DFT results

| crystal | symmetry | system | method | remark | highest optical phonon frequency at Γ [cm⁻¹] | experiment |
|---|---|---|---|---|---|---|
| InScO3 | Cc | - | MACE-MPA-0 (machine-learned potential) | without LO-TO splitting | 635 | - |
| Si6GeSn5 | P3m1 | - | GFN1-xTB (tight binding) | without LO-TO splitting | 437 | - |
| ZnTe | - | +1.5% biaxial strain in the (001) plane | DFT-PBEsol | without LO-TO splitting | 178 | unstrained ZnTe (zinc blende, F-43m): highest zone-centre phonon 177 cm⁻¹ (single crystal, 300 K, off-resonance Raman) |
| ZnCd3Se2Te2 | P3m1 | -3% uniaxial strain along [0001] | DFT-PBE | without LO-TO splitting | 211 | - |
| NbNF | Cmmm | - | DFT-PBEsol | without LO-TO splitting | 830 | - |
| CsO | P-62m | - | DFT-PBEsol | without LO-TO splitting | 849 | CsO (Immm): highest zone-centre phonon 742 cm⁻¹ (by Raman scattering) |
| AlYO3 | R3 | - | SevenNet-l3i5 (machine-learned potential) | without LO-TO splitting | 641 | - |
| Al2In5Sb7 | R3m | - | MACE-MPA-0 (machine-learned potential) | without LO-TO splitting | 280 | - |
| TeSO6 | R-3 | at 4.5 GPa | DFT-PBEsol | without LO-TO splitting | 799 | - |
| Cd2HgS2Se | P3m1 | - | DFT (LDA) | without LO-TO splitting | 294 | - |
| GaAlN2 | P3m1 | - | DFT (LDA) | without LO-TO splitting | 721 | - |
| WC | P63mc | - | PET-OMat-S (machine-learned potential) | without LO-TO splitting | 685 | - |